Measurements on FeS2 (Pnnm) find a = 4.445, b = 5.425, c = 3.386 Å (diffraction, on the paper's own axes). Measurements on unstrained FeS2 (marcasite, Pnnm) find a density of 4.85 g/cm³ (from specific gravity). r²SCAN gives marcasite FeS2 (Pnnm) (+0.75% biaxial strain in the (001) plane) a unit-cell parameter a of 4.461 Å, a b lattice parameter of 5.442 Å, a c of 3.369 Å, a density ρ of 4.872 g cm⁻³, a mean NN distance of 2.226 Å and a shortest S nearest-neighbour distance of 2.217 Å.
When AlN (wurtzite, P63mc) at ambient pressure is measured, the density is 3.26 g/cm³ (300 K). r²SCAN predicts that aluminum nitride (P4<sub>2</sub>/mnm) (at 3 GPa) has a unit-cell parameter a of 5.252 Å, a c of 3.088 Å, a density ρ of 3.196 g cm⁻³, a mean NN distance of 1.853 Å, a shortest Al nearest-neighbour distance of 1.853 Å and a distance from Al to its farthest first-shell neighbor of 1.902 Å.
r²SCAN predicts that ordered InP<sub>0.2</sub>Sb<sub>0.8</sub> (Imm2) has a unit-cell parameter a of 4.550 Å, a b lattice parameter of 22.75 Å, a c of 6.401 Å, a density ρ of 5.474 g cm⁻³ and a mean NN distance of 2.730 Å.
PBEsol predicts that SbSO<sub>3</sub>F (P2<sub>1</sub>/m) (remark: doubtful) has a unit-cell parameter a of 4.685 Å and an angle between the a and c axes of the conventional cell of 94.40 degrees.
r²SCAN predicts that Ta<sub>4</sub>W (R-3m) (-4.5% uniaxial strain along [11-20]) has a unit-cell parameter a of 4.652 Å, a c of 14.40 Å, a density ρ of 17.36 g cm⁻³, a mean NN distance of 2.740 Å, a shortest Ta nearest-neighbour distance of 2.725 Å and a distance from Ta to its farthest first-shell neighbor of 3.326 Å.
In experiments on unstrained TiAu (TiCu type (B11), P4/nmm), a = 3.33 Å (room-temperature phase). r²SCAN predicts that B11 TiAu (P4/nmm) (+0.8% uniaxial strain along [001]) has a unit-cell parameter a of 3.316 Å, a c of 6.136 Å, a density ρ of 12.05 g cm⁻³, a mean NN distance of 2.719 Å, a shortest Ti nearest-neighbour distance of 2.719 Å and a distance from Ti to its farthest first-shell neighbor of 3.316 Å.
HSE06 gives Li2CaOSe (P4/mmm) a unit-cell parameter a of 4.090 Å, a c of 4.610 Å, a density ρ of 3.208 g cm⁻³ and a mean NN distance of 2.266 Å.
In experiments on YPd2Al (P63/mmc) at ambient pressure, a = 4.339, c = 9.105 Å (single crystal, single-crystal X-ray diffraction). r²SCAN gives YPd<sub>2</sub>Al (P6<sub>3</sub>/mmc) (at 6 GPa) a unit-cell parameter a of 4.290 Å, a c of 8.953 Å, a density ρ of 7.652 g cm⁻³, a mean NN distance of 2.660 Å, a shortest Y nearest-neighbour distance of 2.908 Å and a distance from Y to its farthest first-shell neighbor of 2.953 Å.
In the lab, unstrained TaS2 (4Hb, P63/mmc) shows a = 3.332, c = 23.62 Å. In the lab, unstrained TaS2 (hexagonal, P63/mmc) shows a density of 6.86 g/cm³. r2SCAN+D3(BJ) predicts that 4Hb-tantalum disulfide (+0.5% biaxial strain in the (0001) plane) has a unit-cell parameter a of 3.358 Å, a c of 23.71 Å, a density ρ of 7.029 g cm⁻³, a mean NN distance of 2.468 Å, a shortest S nearest-neighbour distance of 2.462 Å and a distance from S to its farthest first-shell neighbor of 2.473 Å.
Experiment gives TaNO (C2/m) a = 12.931, b = 3.874, c = 6.698 Å (powder X-ray diffraction, on the paper's own axes). r²SCAN predicts that gamma-TaNO (-1.6% biaxial strain in the (001) plane) has a unit-cell parameter a of 12.85 Å, a b lattice parameter of 3.795 Å, a c of 6.776 Å, a density ρ of 8.879 g cm⁻³, a mean NN distance of 1.930 Å and a shortest Ta nearest-neighbour distance of 1.894 Å.
As measured, unstrained MoTe2 (2H (α), P63/mmc) has a = 3.522 Å. As measured, unstrained MoTe2 (hexagonal, P63/mmc) has a density of 7.7 g/cm³ (298 K). rev-vdW-DF2 gives 2H-MoTe2 (P63/mmc) (+2.25% uniaxial strain along [1-100]) a unit-cell parameter a of 3.605 Å, a c of 14.04 Å, a density ρ of 7.486 g cm⁻³, a mean NN distance of 2.739 Å, a shortest Te nearest-neighbour distance of 2.739 Å and a distance from Te to its farthest first-shell neighbor of 2.755 Å.
r²SCAN predicts that CaAg<sub>4</sub>P<sub>2</sub> (Cmmm) (at 5 GPa) has a unit-cell parameter a of 4.068 Å, a b lattice parameter of 14.85 Å, a c of 4.046 Å, a density ρ of 7.248 g cm⁻³, a mean NN distance of 2.536 Å and a shortest Ag nearest-neighbour distance of 2.569 Å.